Relaxed structures from a DFT study of interstitial Au in GeO2 (P3121)

They can include metastable forms and reference structures, such as a clean host or a free molecule. Learned potentials proposed many of the starting structures, and made any amorphous part.

A periodic cell (AuGe24O48, atomic moments summing to 0.9 μB), relaxed in r2SCAN with forces of up to 0.25 eV/Å left:
73
Lattice="-4.9875 -8.6387 0 -9.9751 0 0 0 0 -11.3487" pbc="T T T"
O -8.645 -0.844 -11.223
O -9.408 -4.743 -10.912
O -4.338 -4.646 -10.9
O -6.273 -0.238 -10.691
Ge -10.195 -1.469 -10.623
O -1.5 -0.251 -10.642
O -6.378 -2.949 -10.019
O -8.748 -7.304 -9.942
O -13.661 -7.147 -9.897
O -11.011 -2.849 -9.791
Ge -7.766 -0.038 -9.709
Ge -5.34 -4.259 -9.481
Ge -7.723 -8.628 -9.408
Ge -10.191 -4.354 -9.353
O -6.314 -5.65 -8.998
O -3.742 -1.369 -8.995
O -11.302 -5.635 -8.95
O -8.998 -1.225 -8.883
O -11.938 -8.317 -8.122
O -9.046 -4.004 -8.067
O -4.315 -3.927 -8.078
O -6.837 -8.248 -7.931
Ge -11.224 -6.81 -7.61
Ge -6.157 -6.67 -7.556
Ge -3.631 -2.389 -7.559
Ge -8.636 -2.366 -7.543
O -6.928 -2.495 -7.18
O -9.542 -7.073 -7.125
O -4.504 -6.945 -7.048
O -1.977 -2.68 -7.014
O -11.976 -6.047 -6.198
O -7.045 -6 -6.192
O -4.465 -1.674 -6.171
O -9.442 -1.799 -6.088
Ge -8.699 -6.391 -5.731
Ge -3.663 -6.243 -5.67
Ge -6.148 -1.909 -5.709
Ge -1.153 -1.992 -5.607
O -9.324 -4.804 -5.289
O -4.323 -4.679 -5.2
O -6.798 -0.362 -5.171
O -1.75 -0.418 -5.117
O -6.462 -3.037 -4.389
O -8.897 -7.454 -4.324
O -13.802 -7.274 -4.241
O -11.267 -3.058 -4.204
Ge -5.447 -4.376 -3.862
Ge -10.177 -4.392 -3.817
Ge -2.858 -0.125 -3.766
Ge -7.837 -0.023 -3.785
O -6.435 -5.783 -3.442
O -11.238 -5.731 -3.347
O -3.775 -1.558 -3.334
O -8.934 -1.278 -3.246
O -9.053 -3.998 -2.513
O -11.808 -8.352 -2.36
O -4.605 -4.051 -2.363
O -6.935 -8.309 -2.322
Ge -11.141 -6.797 -1.951
Ge -6.245 -6.734 -1.967
Ge -3.582 -2.651 -1.907
Ge -8.735 -2.351 -1.854
O -9.507 -7.003 -1.373
O -4.588 -6.999 -1.415
O -7.059 -2.54 -1.363
Au -11.663 -3.808 -0.994
O -10.326 -2.193 -0.985
O -12.112 -5.938 -0.688
O -7.015 -5.959 -0.57
O -4.41 -1.768 -0.595
Ge -6.073 -1.847 -0.055
Ge -8.646 -6.279 -0.014
Ge -3.803 -6.245 -0.037

A periodic cell (AuGe54O108, charge +1), relaxed in r2SCAN:
163
Lattice="7.4813 -4.3193 -11.3487 0 8.6387 -11.3487 7.4813 4.3193 11.3487" pbc="T T T"
O 8.033 2.609 -17.49
Ge 6.349 2.406 -17.021
O 5.72 3.972 -16.536
O 8.67 5.72 -15.657
O 6.157 1.347 -15.619
O 3.662 5.651 -15.628
Ge 9.711 4.401 -15.165
Ge 7.207 0.026 -15.137
Ge 4.703 4.321 -15.132
O 8.601 3.113 -14.684
O 6.168 7.313 -14.651
O 11.125 7.311 -14.663
O 8.224 0.49 -13.752
O 5.717 4.684 -13.731
O 10.683 4.721 -13.728
Ge 8.741 2.106 -13.271
Ge 6.345 6.254 -13.247
Ge 11.32 6.291 -13.235
O 5.526 1.698 -12.751
O 3.016 5.968 -12.756
O 10.483 1.999 -12.717
O 8.017 6.023 -12.749
O 7.986 2.684 -11.805
O 5.508 6.936 -11.847
O 10.497 6.99 -11.839
Ge 3.839 6.667 -11.36
Ge 8.824 6.744 -11.352
Ge 8.738 -2.111 -11.324
Ge 6.306 2.397 -11.333
Ge 11.433 2.598 -11.26
Ge 13.826 6.703 -11.349
O 3.201 8.236 -10.868
O 8.171 8.303 -10.865
O 13.197 8.274 -10.866
O 8.214 -0.495 -10.849
O 5.686 3.961 -10.843
O 10.741 4.124 -10.802
O 6.178 1.306 -9.957
O 8.6 -3.113 -9.908
O 11.24 1.478 -9.901
O 3.645 5.646 -9.933
O 13.649 5.645 -9.945
O 8.618 5.704 -9.935
Ge 7.205 -0.028 -9.459
Ge 12.185 8.636 -9.464
Ge 4.686 4.321 -9.431
Ge 9.666 4.4 -9.408
Ge 2.23 8.557 -9.43
Ge 7.176 8.639 -9.442
O 6.155 -1.348 -8.975
O 3.661 2.972 -8.963
O 8.672 3.012 -8.986
O 6.133 7.309 -8.952
O 11.144 7.306 -8.968
O 1.189 7.238 -8.938
O 8.242 0.369 -8.09
O 3.243 9.02 -8.067
O 13.202 8.984 -8.061
O 5.714 4.677 -8.043
O 10.686 4.711 -8.007
O 8.196 8.997 -8.05
Ge 6.349 -2.408 -7.573
Ge 3.857 1.912 -7.563
Ge 8.857 1.942 -7.587
Ge 6.344 6.246 -7.555
Ge 1.37 6.198 -7.523
Ge 11.342 6.278 -7.545
O 8.033 -2.61 -7.105
O 5.537 1.675 -7.089
O 10.529 1.706 -7.092
O 8.022 6.014 -7.078
O 13.017 6.025 -7.073
O 3.046 5.979 -7.042
O 5.535 -1.708 -6.172
O 10.526 -1.658 -6.207
O 3.049 2.612 -6.155
O 8.034 2.622 -6.182
O 13.018 2.645 -6.157
O 5.528 6.918 -6.138
O 10.515 6.97 -6.149
Ge 3.859 -1.96 -5.702
Ge 8.851 -1.879 -5.723
Ge 1.377 2.377 -5.66
Ge 6.365 2.365 -5.692
Ge 11.338 2.406 -5.685
Ge 8.84 6.714 -5.675
Ge 3.86 6.677 -5.64
O 3.203 -0.393 -5.242
O 8.21 -0.323 -5.218
O 0.759 3.949 -5.161
O 5.743 3.942 -5.202
O 10.701 3.969 -5.19
O 3.24 8.26 -5.183
O 8.199 8.283 -5.202
O 1.192 1.309 -4.26
O 6.166 1.328 -4.273
O 11.141 1.348 -4.285
O 8.646 5.658 -4.271
O 6.134 9.969 -4.297
O 3.658 5.595 -4.243
Ge 2.187 -0.08 -3.84
Ge 7.219 -0.002 -3.791
Ge 12.165 -0.002 -3.817
Ge 4.731 4.263 -3.803
Ge 9.689 4.324 -3.787
Ge 7.179 8.641 -3.809
O 3.753 2.847 -3.348
O 8.643 2.995 -3.296
O 13.663 3.011 -3.289
O 6.144 7.294 -3.331
O 11.145 7.307 -3.3
O 8.62 11.575 -3.311
O 3.265 0.198 -2.448
O 8.223 0.364 -2.387
O 13.166 0.356 -2.406
O 5.698 4.687 -2.377
O 10.703 4.679 -2.385
O 8.173 8.975 -2.386
Ge 3.95 1.728 -1.989
Ge 8.847 1.935 -1.898
Ge 13.787 1.918 -1.914
Ge 11.33 6.249 -1.901
Ge 6.371 6.258 -1.926
Ge 8.825 10.533 -1.894
O 0.502 1.623 -1.438
O 5.581 1.638 -1.382
O 10.519 1.698 -1.407
O 8.027 6.004 -1.407
O 5.507 10.34 -1.399
Au 3.117 4.316 -0.942
O 3 2.313 -0.525
O 8.029 2.634 -0.49
O 13.007 2.617 -0.496
O 10.519 6.939 -0.492
O 5.58 7.016 -0.524
O 8.017 11.252 -0.497
Ge 6.371 2.385 0.026
Ge 11.33 2.388 0.002
Ge 8.847 6.703 -0.001
O 5.708 3.959 0.481
O 10.703 3.958 0.484
O 8.223 8.275 0.486
O 6.136 1.342 1.425
O 11.145 1.331 1.402
O 8.645 5.645 1.399
Ge 9.69 4.314 1.887
Ge 4.734 4.38 1.904
Ge 7.22 8.641 1.892
O 3.659 3.049 2.342
O 8.646 2.983 2.372
O 6.168 7.311 2.375
O 5.744 4.699 3.305
O 10.704 4.669 3.289
O 8.212 8.961 3.318
Ge 3.859 1.966 3.738
Ge 8.838 1.925 3.776
Ge 6.366 6.275 3.795
O 5.527 1.723 4.237
O 10.513 1.667 4.251
O 8.034 6.016 4.285
O 8.021 2.625 5.179
Ge 6.343 2.394 5.654
O 5.711 3.962 6.143

A periodic cell (AuGe54O108, atomic moments summing to 0.8 μB), relaxed in r2SCAN with forces of up to 0.11 eV/Å left:
163
Lattice="7.4813 -4.3193 -11.3487 0 8.6387 -11.3487 7.4813 4.3193 11.3487" pbc="T T T"
O 8.018 2.586 -17.465
Ge 6.335 2.359 -17.003
O 5.709 3.933 -16.531
O 6.15 1.3 -15.605
O 3.705 5.659 -15.578
O 8.65 5.651 -15.626
Ge 7.213 -0.023 -15.132
Ge 4.706 4.288 -15.122
Ge 9.688 4.314 -15.148
O 8.652 2.98 -14.654
O 11.14 7.299 -14.658
O 6.146 7.32 -14.603
O 8.225 0.352 -13.734
O 5.737 4.641 -13.73
O 10.69 4.676 -13.74
Ge 8.861 1.921 -13.254
Ge 11.318 6.245 -13.252
Ge 6.334 6.22 -13.236
O 5.531 1.663 -12.757
O 2.959 5.853 -12.78
O 7.999 6.02 -12.722
O 8.033 2.606 -11.851
O 5.429 6.813 -11.828
O 10.506 6.938 -11.846
Ge 6.366 2.349 -11.361
Ge 3.766 6.463 -11.36
Ge 11.344 2.392 -11.346
Ge 8.84 6.709 -11.331
Ge 13.803 6.678 -11.343
O 8.23 -0.371 -10.88
O 5.737 3.917 -10.855
O 10.699 3.958 -10.861
O 3.027 8.011 -10.835
O 8.228 8.281 -10.838
O 13.199 8.253 -10.85
O 8.698 -2.969 -10.004
O 6.185 1.302 -9.951
O 11.166 1.327 -9.947
O 3.617 5.5 -9.912
O 8.652 5.647 -9.932
O 13.636 5.609 -9.947
Ge 7.232 -0.025 -9.463
Ge 9.696 4.312 -9.455
Ge 4.746 4.233 -9.431
Ge 2.103 8.606 -9.408
Ge 12.198 8.634 -9.444
Ge 7.359 8.691 -9.353
O 6.188 -1.352 -8.968
O 3.711 2.902 -8.962
O 8.66 2.974 -8.972
O 11.164 7.295 -8.963
O 1.045 7.313 -8.899
O 6.223 7.393 -8.936
O 8.245 0.343 -8.064
O 5.749 4.699 -8.063
O 10.708 4.672 -8.053
O 3.222 8.998 -8.098
O 8.41 8.929 -7.954
O 13.219 8.996 -8.047
Ge 6.371 -2.396 -7.556
Ge 8.865 1.917 -7.571
Ge 11.342 6.237 -7.561
Ge 6.371 6.272 -7.575
Ge 3.89 1.88 -7.538
Ge 1.326 6.214 -7.533
O 8.053 -2.64 -7.091
O 5.574 1.697 -7.078
O 10.538 1.689 -7.083
O 3.025 6.046 -7.118
O 8.034 6.003 -7.07
O 13.016 5.994 -7.072
O 10.52 -1.685 -6.192
O 3.057 2.62 -6.17
O 8.055 2.615 -6.166
O 13.03 2.63 -6.162
O 10.532 6.931 -6.153
O 5.529 6.957 -6.182
O 5.599 -1.693 -6.129
Ge 8.855 -1.934 -5.679
Ge 1.39 2.378 -5.665
Ge 6.382 2.392 -5.669
Ge 11.356 2.384 -5.681
Ge 3.85 6.734 -5.712
Ge 8.856 6.699 -5.67
Ge 3.927 -1.916 -5.622
O 3.268 -0.354 -5.16
O 8.23 -0.373 -5.169
O 0.741 3.944 -5.189
O 5.77 3.971 -5.185
O 10.722 3.951 -5.191
O 3.211 8.297 -5.216
O 8.217 8.264 -5.182
O 1.204 1.323 -4.261
O 6.147 1.283 -4.32
O 11.162 1.325 -4.281
O 8.66 5.637 -4.273
O 3.643 5.668 -4.328
O 6.155 9.981 -4.286
Ge 2.267 0.018 -3.751
Ge 7.208 -0.006 -3.772
Ge 12.192 -0.014 -3.796
Ge 9.696 4.298 -3.795
Ge 4.702 4.353 -3.827
Ge 7.164 8.623 -3.814
O 3.619 3.026 -3.41
O 8.67 2.954 -3.321
O 13.654 2.963 -3.298
O 6.125 7.301 -3.321
O 11.145 7.276 -3.294
O 8.69 11.648 -3.276
O 13.203 0.335 -2.389
O 3.311 0.411 -2.378
O 8.2 0.363 -2.361
O 10.695 4.653 -2.38
O 5.629 4.755 -2.383
O 8.137 8.986 -2.39
Ge 3.958 2.021 -1.99
Ge 8.847 1.935 -1.885
Ge 13.837 1.902 -1.9
Ge 11.335 6.215 -1.891
Ge 6.327 6.279 -1.89
Ge 8.783 10.542 -1.911
O 5.709 2.133 -1.75
O 0.551 1.658 -1.421
O 10.529 1.677 -1.412
O 3.05 6.026 -1.409
O 8.001 6.013 -1.406
O 5.506 10.318 -1.403
O 3.044 2.723 -0.617
O 8.072 2.645 -0.477
O 13.029 2.596 -0.494
O 10.512 6.913 -0.494
O 5.529 6.994 -0.486
O 7.996 11.238 -0.495
Ge 1.401 2.408 -0.071
Ge 6.366 2.422 -0.032
Ge 11.35 2.37 -0.011
Ge 8.84 6.669 0.004
Au 4.751 0.715 0.485
O 5.815 4.036 0.494
O 10.758 3.953 0.481
O 8.246 8.25 0.504
O 11.166 1.327 1.405
O 8.689 5.615 1.415
O 6.609 1.633 1.714
Ge 4.765 4.333 1.874
Ge 9.756 4.297 1.894
Ge 7.204 8.6 1.884
O 3.725 2.978 2.344
O 8.784 2.938 2.403
O 6.182 7.258 2.373
O 10.752 4.637 3.317
O 5.712 4.673 3.328
O 8.197 8.97 3.302
Ge 3.863 1.934 3.763
Ge 8.939 1.919 3.831
Ge 6.372 6.23 3.799
O 5.516 1.647 4.29
O 10.608 1.691 4.33
O 8.045 5.992 4.289
O 8.042 2.619 5.184
Ge 6.361 2.386 5.653
O 5.725 3.949 6.15

A periodic cell (AuGe54O108, charge +2, atomic moments summing to 0.9 μB), relaxed in r2SCAN:
163
Lattice="7.4813 -4.3193 -11.3487 0 8.6387 -11.3487 7.4813 4.3193 11.3487" pbc="T T T"
O 8.037 2.588 -17.483
Ge 6.357 2.399 -17
O 5.725 3.968 -16.526
O 8.664 5.765 -15.651
O 6.197 1.355 -15.578
O 3.668 5.659 -15.631
Ge 9.709 4.444 -15.182
Ge 7.246 0.029 -15.112
Ge 4.7 4.325 -15.13
O 8.585 3.153 -14.723
O 11.11 7.306 -14.667
O 6.151 7.325 -14.646
O 8.292 0.518 -13.734
O 5.71 4.687 -13.725
O 10.657 4.724 -13.718
Ge 8.704 2.183 -13.295
Ge 6.329 6.262 -13.245
Ge 11.307 6.297 -13.23
O 5.533 1.711 -12.751
O 3.001 5.964 -12.755
O 10.452 1.994 -12.721
O 8.001 6.03 -12.746
O 5.488 6.949 -11.851
O 7.971 2.737 -11.815
O 10.482 6.994 -11.833
Ge 3.825 6.663 -11.359
Ge 8.806 6.758 -11.354
Ge 8.704 -2.181 -11.294
Ge 6.293 2.422 -11.329
Ge 11.421 2.634 -11.279
Ge 13.81 6.697 -11.344
O 8.289 -0.517 -10.856
O 3.175 8.235 -10.872
O 8.148 8.314 -10.867
O 13.19 8.271 -10.865
O 5.662 3.971 -10.823
O 10.735 4.129 -10.761
O 11.119 1.276 -10.145
O 6.217 1.3 -9.976
O 8.586 -3.151 -9.865
O 13.633 5.635 -9.943
O 3.63 5.655 -9.921
O 8.596 5.718 -9.933
Ge 7.245 -0.027 -9.477
Ge 12.182 8.634 -9.459
Ge 4.666 4.329 -9.407
Ge 9.639 4.427 -9.378
Ge 2.227 8.516 -9.407
Ge 7.168 8.634 -9.43
O 6.196 -1.353 -9.009
O 8.669 3.014 -8.99
O 11.149 7.301 -8.957
O 3.645 2.976 -8.935
O 1.182 7.196 -8.937
O 6.118 7.31 -8.944
O 8.269 0.374 -8.102
O 3.24 8.991 -8.05
O 13.209 8.991 -8.064
O 5.7 4.682 -8.023
O 10.667 4.724 -7.986
O 8.19 8.991 -8.041
Ge 6.357 -2.398 -7.589
Ge 8.847 1.955 -7.582
Ge 3.851 1.908 -7.543
Ge 1.353 6.161 -7.517
Ge 6.336 6.253 -7.544
Ge 11.343 6.286 -7.524
O 8.037 -2.587 -7.105
O 5.535 1.684 -7.078
O 10.536 1.738 -7.129
O 8.016 6.015 -7.072
O 3.035 5.966 -7.038
O 13.012 6.011 -7.042
O 5.53 -1.692 -6.197
O 10.516 -1.644 -6.203
O 8.023 2.626 -6.172
O 13.016 2.637 -6.161
O 3.055 2.582 -6.111
O 5.519 6.921 -6.127
O 10.514 6.985 -6.134
Ge 3.861 -1.966 -5.716
Ge 8.835 -1.841 -5.723
Ge 1.367 2.366 -5.657
Ge 6.358 2.361 -5.674
Ge 11.331 2.413 -5.697
Ge 8.837 6.72 -5.671
Ge 3.842 6.699 -5.649
O 3.183 -0.404 -5.256
O 8.178 -0.287 -5.222
O 5.724 3.928 -5.152
O 10.697 3.972 -5.194
O 3.239 8.288 -5.192
O 8.189 8.288 -5.202
O 0.788 3.947 -5.139
O 11.126 1.345 -4.305
O 8.642 5.663 -4.267
O 6.119 9.97 -4.296
O 1.189 1.309 -4.248
O 6.133 1.344 -4.244
O 3.636 5.627 -4.243
Ge 2.159 -0.105 -3.861
Ge 7.201 0.011 -3.777
Ge 12.146 -0.008 -3.834
Ge 4.719 4.323 -3.78
Ge 9.689 4.331 -3.789
Ge 7.168 8.645 -3.812
O 8.638 3.006 -3.295
O 13.699 3.021 -3.263
O 6.138 7.295 -3.326
O 11.145 7.309 -3.298
O 8.596 11.562 -3.306
O 3.637 3.045 -3.098
O 3.257 0.193 -2.479
O 13.145 0.349 -2.42
O 8.22 0.373 -2.384
O 10.709 4.68 -2.388
O 8.15 8.964 -2.376
O 5.607 4.747 -2.306
Ge 3.941 1.689 -1.962
Ge 8.854 1.944 -1.902
Ge 13.775 1.898 -1.911
Ge 11.333 6.249 -1.901
Ge 6.374 6.292 -1.904
Ge 8.806 10.52 -1.886
O 0.49 1.582 -1.425
O 5.576 1.595 -1.39
O 10.523 1.706 -1.406
O 8.018 5.993 -1.388
O 5.488 10.329 -1.389
Au 3.039 4.321 -0.945
O 2.971 2.328 -0.519
O 8.02 2.645 -0.501
O 13.014 2.608 -0.489
O 10.523 6.932 -0.486
O 5.575 7.051 -0.502
O 8.002 11.247 -0.493
Ge 6.375 2.35 0.014
Ge 11.333 2.39 0.009
Ge 8.854 6.696 0.011
O 5.612 3.897 0.418
O 10.707 3.959 0.495
O 8.219 8.266 0.491
O 6.136 1.345 1.433
O 11.146 1.332 1.407
O 8.64 5.635 1.405
Ge 4.719 4.319 1.889
Ge 9.69 4.309 1.897
Ge 7.201 8.628 1.885
O 3.636 3.015 2.351
O 8.642 2.978 2.377
O 6.132 7.297 2.353
O 5.724 4.713 3.262
O 10.7 4.667 3.301
O 8.18 8.926 3.329
Ge 3.842 1.942 3.757
Ge 8.837 1.92 3.779
Ge 6.358 6.279 3.784
O 5.518 1.719 4.235
O 10.513 1.655 4.243
O 8.023 6.013 4.282
O 8.016 2.624 5.181
Ge 6.336 2.387 5.652
O 5.697 3.957 6.13

A periodic cell (AuGe24O48, charge +3), relaxed in r2SCAN with forces of up to 0.21 eV/Å left:
73
Lattice="-4.9875 -8.6387 0 -9.9751 0 0 0 0 -11.3487" pbc="T T T"
Ge -13.494 -6.396 -11.309
Ge -8.364 -6.328 -11.282
Ge -10.837 -1.985 -11.329
Ge -5.838 -2.005 -11.274
O -1.7 -0.514 -10.893
O -9.026 -4.763 -10.825
O -6.594 -0.477 -10.83
O -4.13 -4.841 -10.734
O -11.172 -3.144 -10.067
O -13.773 -7.506 -9.97
O -8.73 -7.47 -9.975
O -6.152 -3.082 -9.907
Ge -5.303 -4.547 -9.475
Ge -10.132 -4.449 -9.489
Ge -7.761 -0.225 -9.518
Ge -2.793 -0.247 -9.53
O -11.204 -5.803 -9.129
O -3.811 -1.619 -9.057
O -6.483 -5.755 -9.015
O -8.81 -1.538 -8.998
O -11.793 -8.445 -8.079
O -6.927 -8.453 -8.03
O -9.294 -4.094 -7.975
O -4.286 -4.202 -7.91
Ge -11.099 -6.886 -7.768
Ge -6.5 -6.817 -7.582
Ge -8.658 -2.509 -7.521
Ge -3.697 -2.456 -7.512
O -4.796 -6.944 -7.061
O -6.995 -2.724 -6.988
O -2.05 -2.747 -6.979
O -9.591 -7.073 -6.929
O -12.191 -5.907 -6.611
Ge -3.988 -5.521 -6.526
O -7.203 -5.877 -6.254
O -4.549 -1.642 -6.227
O -9.491 -1.797 -6.128
Ge -1.205 -1.878 -5.682
Ge -8.821 -6.15 -5.611
Ge -6.204 -1.884 -5.65
O -4.237 -4.367 -5.263
O -6.819 -0.284 -5.273
O -1.806 -0.272 -5.274
O -9.879 -4.797 -5.098
Au -11.612 -5.776 -4.724
O -13.32 -6.79 -4.343
O -8.784 -7.177 -4.176
O -6.31 -2.872 -4.177
O -11.527 -2.815 -4.189
Ge -7.703 -8.508 -3.801
Ge -12.676 -8.382 -3.836
Ge -5.22 -4.196 -3.768
O -6.134 -5.618 -3.32
O -3.752 -1.184 -3.227
O -8.735 -1.01 -3.196
Ge -10.644 -3.615 -2.935
O -11.208 -5.339 -2.837
O -11.494 -8.177 -2.514
O -6.583 -8.243 -2.461
O -4.044 -3.899 -2.473
O -9.011 -3.627 -2.39
Ge -5.936 -6.697 -1.928
Ge -3.47 -2.328 -1.943
Ge -8.271 -2.087 -1.868
Ge -10.9 -6.774 -1.681
O -4.248 -6.945 -1.473
O -1.664 -2.693 -1.545
O -9.202 -6.942 -1.376
O -6.641 -2.537 -1.421
O -6.701 -6.076 -0.452
O -4.141 -1.806 -0.4
O -9.198 -1.573 -0.434
O -11.786 -6.145 -0.319

A periodic cell (AuGe24O48, charge +3), relaxed in r2SCAN with forces of up to 0.26 eV/Å left:
73
Lattice="-4.9875 -8.6387 0 -9.9751 0 0 0 0 -11.3487" pbc="T T T"
Ge -3.691 -6.251 -11.335
Ge -1.34 -1.952 -11.267
O -4.306 -4.663 -10.909
O -9.294 -4.606 -10.929
O -6.694 -0.124 -10.898
O -2.44 -0.578 -10.723
Au -4.231 -1.604 -10.398
O -5.881 -2.617 -9.959
O -13.817 -7.279 -9.899
O -8.878 -7.132 -9.837
O -11.306 -2.94 -9.828
Ge -5.199 -4.199 -9.459
Ge -12.713 -8.569 -9.429
Ge -10.215 -4.281 -9.44
Ge -7.796 -8.269 -9.096
O -8.655 -1.358 -9.014
O -11.219 -5.636 -8.946
O -6.266 -5.464 -8.87
O -3.751 -1.113 -8.55
O -11.59 -8.276 -8.103
O -6.422 -8.116 -8.087
O -9.139 -3.957 -8.086
O -4.035 -3.95 -8.133
Ge -10.916 -6.726 -7.594
Ge -8.483 -2.403 -7.591
Ge -5.852 -6.521 -7.504
Ge -3.479 -2.51 -7.333
O -9.2 -7.025 -7.171
O -4.195 -6.905 -7.099
O -6.802 -2.671 -7.118
O -1.772 -2.617 -7.043
O -11.669 -6.094 -6.112
O -6.761 -5.997 -6.087
O -9.251 -1.738 -6.134
O -4.361 -1.837 -5.994
Ge -8.449 -6.329 -5.696
Ge -13.353 -6.306 -5.646
Ge -6.068 -2.078 -5.628
Ge -10.913 -1.984 -5.608
O -9.161 -4.794 -5.198
O -4.159 -4.783 -5.213
O -6.668 -0.511 -5.073
O -1.587 -0.419 -5.142
O -8.717 -7.405 -4.327
O -6.314 -3.167 -4.262
O -11.263 -3.127 -4.295
O -13.663 -7.351 -4.244
Ge -10.295 -4.541 -3.883
Ge -5.294 -4.55 -3.872
Ge -7.84 -0.182 -3.826
Ge -2.688 -0.08 -3.807
O -11.304 -5.92 -3.399
O -3.766 -1.436 -3.442
O -6.334 -5.85 -3.317
O -9.018 -1.383 -3.34
O -4.29 -4.146 -2.455
O -11.784 -8.482 -2.261
O -6.816 -8.411 -2.29
O -9.497 -4.104 -2.346
Ge -3.661 -2.567 -2.13
Ge -6.148 -6.833 -1.862
Ge -11.155 -6.742 -1.858
Ge -9.033 -2.474 -1.936
O -4.479 -7.051 -1.351
O -7.342 -2.596 -1.4
O -9.521 -7.067 -1.302
O -2.179 -2.76 -1.238
O -4.791 -1.672 -0.947
Ge -6.528 -1.155 -0.925
O -9.746 -1.557 -0.584
O -12.008 -5.989 -0.539
O -6.971 -6.147 -0.445
Ge -8.667 -6.195 -0.009

A periodic cell (AuGe24O48, charge -1), relaxed in r2SCAN with forces of up to 0.11 eV/Å left:
73
Lattice="-4.9875 -8.6387 0 -9.9751 0 0 0 0 -11.3487" pbc="T T T"
Ge -13.546 -6.285 -11.332
Ge -1.064 -1.817 -11.276
O -6.829 -0.416 -10.956
O -9.157 -4.686 -10.876
O -4.268 -4.72 -10.911
O -1.695 -0.246 -10.796
O -8.855 -7.319 -10.051
O -11.243 -2.982 -9.962
O -6.281 -2.99 -9.962
O -13.724 -7.285 -9.89
Ge -7.795 -8.589 -9.458
Ge -10.195 -4.323 -9.495
Ge -5.254 -4.34 -9.491
Ge -7.743 -0.047 -9.499
O -3.756 -1.378 -9.055
O -6.281 -5.685 -9.017
O -11.276 -5.619 -8.991
O -8.794 -1.328 -8.922
O -11.577 -8.37 -8.21
O -9.084 -3.982 -8.172
O -4.213 -3.977 -8.111
O -6.817 -8.258 -8.038
Ge -11 -6.787 -7.682
Ge -6.183 -6.691 -7.557
Ge -8.552 -2.43 -7.558
Ge -3.531 -2.42 -7.645
O -9.317 -6.979 -7.253
O -4.523 -7.016 -7.079
O -6.875 -2.688 -7.068
O -1.866 -2.654 -7.141
O -11.903 -6.371 -6.242
O -7.009 -5.922 -6.21
O -4.347 -1.713 -6.243
O -9.374 -1.769 -6.15
Ge -8.742 -6.13 -5.762
Ge -13.549 -6.432 -5.72
O -9.906 -4.795 -5.668
Ge -11.058 -2.019 -5.674
Ge -5.999 -1.98 -5.707
O -3.976 -4.766 -5.266
O -1.684 -0.404 -5.263
O -6.722 -0.476 -5.185
O -8.941 -7.466 -4.556
O -13.78 -7.449 -4.295
O -5.994 -3.048 -4.294
O -11.284 -2.998 -4.245
Ge -7.776 -8.623 -3.956
Ge -10.174 -4.367 -3.82
Ge -4.852 -4.308 -3.825
Ge -7.722 -0.114 -3.773
Au -7.912 -4.885 -3.588
O -11.371 -5.654 -3.361
O -3.8 -1.312 -3.375
O -5.853 -5.694 -3.318
O -8.758 -1.44 -3.278
O -6.796 -8.216 -2.522
O -11.705 -8.31 -2.394
O -4 -3.91 -2.353
Ge -11.118 -6.691 -1.979
O -9.896 -3.749 -2.005
Ge -6.022 -6.777 -1.907
Ge -3.576 -2.253 -1.904
Ge -8.774 -2.436 -1.805
O -9.434 -6.935 -1.492
O -7.068 -2.77 -1.391
O -4.395 -7.081 -1.335
O -1.945 -2.325 -1.346
O -6.925 -6.013 -0.594
O -4.546 -1.649 -0.567
O -11.889 -6.058 -0.506
O -9.374 -1.512 -0.4
Ge -8.609 -6.252 -0.096
Ge -6.195 -1.987 -0.071

A periodic cell (AuGe24O48, charge -1), relaxed in r2SCAN:
73
Lattice="-4.9875 -8.6387 0 -9.9751 0 0 0 0 -11.3487" pbc="T T T"
Au -4.834 -8.278 -11.314
Ge -13.603 -6.288 -11.345
Ge -6.174 -1.873 -11.249
O -9.128 -4.72 -10.896
O -4.206 -4.622 -10.908
O -1.914 -0.737 -10.881
O -6.709 -0.293 -10.718
O -8.657 -7.339 -10.044
O -11.373 -3.304 -9.886
O -6.317 -3.014 -9.914
O -13.255 -6.744 -9.504
Ge -5.207 -4.334 -9.507
Ge -2.783 -0.089 -9.47
Ge -12.742 -8.415 -9.362
Ge -10.093 -4.449 -9.445
O -6.249 -5.684 -9.037
O -8.834 -1.155 -8.957
O -10.91 -5.872 -8.916
O -3.868 -1.346 -8.901
O -6.69 -8.314 -8.135
O -9.125 -3.879 -8.096
O -4.281 -3.98 -8.028
O -11.684 -8.392 -7.908
Ge -6.085 -6.729 -7.633
Ge -8.585 -2.276 -7.62
Ge -11.03 -6.83 -7.461
Ge -3.644 -2.427 -7.515
O -6.909 -2.513 -7.15
O -1.946 -2.605 -7.074
O -4.467 -7.036 -7.029
O -9.371 -7.114 -6.938
O -6.909 -5.976 -6.257
O -11.928 -6.007 -6.173
O -9.407 -1.7 -6.157
O -4.431 -1.745 -6.09
Ge -3.625 -6.276 -5.678
Ge -6.144 -1.882 -5.7
Ge -1.11 -1.917 -5.675
Ge -8.533 -6.256 -5.649
O -9.269 -4.704 -5.258
O -4.229 -4.692 -5.187
O -1.753 -0.353 -5.191
O -6.716 -0.334 -5.098
O -6.467 -3.037 -4.411
O -13.833 -7.379 -4.322
O -11.266 -2.988 -4.28
O -8.694 -7.236 -4.2
Ge -5.386 -4.329 -3.895
Ge -10.259 -4.365 -3.835
Ge -12.765 -8.632 -3.72
Ge -7.652 -8.569 -3.729
O -6.398 -5.686 -3.445
O -11.282 -5.696 -3.325
O -3.783 -1.2 -3.254
O -8.848 -1.308 -3.216
O -6.556 -8.232 -2.39
O -9.212 -4.017 -2.45
O -4.61 -3.752 -2.441
O -11.775 -8.256 -2.316
Ge -5.895 -6.61 -1.985
Ge -8.666 -2.449 -1.88
Ge -3.793 -2.33 -1.909
Ge -11.127 -6.678 -1.847
O -4.187 -6.229 -1.838
O -2.161 -2.866 -1.467
O -9.427 -6.975 -1.443
O -7.017 -2.527 -1.316
O -6.878 -5.944 -0.645
O -9.656 -2.016 -0.469
O -4.513 -1.633 -0.458
O -11.871 -5.966 -0.438
Ge -8.509 -6.279 -0.11
Ge -11.334 -2.359 -0.004
